Simulation summary

DFT (PBEsol) gives rock-salt MgS (at 10 GPa) (remark: without LO-TO splitting) an ω_max(Γ) of 315 cm^-1. Measurements on MgS (Fm-3m) at ambient pressure find a highest zone-centre phonon of 240 cm⁻¹ (infrared spectroscopy).
DFT (PBEsol) gives alpha-MoB2 (P6/mmm) a length of lattice vector a of 3.017 Å, a cell length c of 3.289 Å, a crystal density of 7.532 g/cm³, an avg. NN distance rNN of 1.960 Å and an avg. distance from Mo to its 12 NNs of 2.395 Å. Measurements on it find a = 3.005, c = 3.173 Å (diffraction) and a density of 7.8 g/cm³ (hexagonal).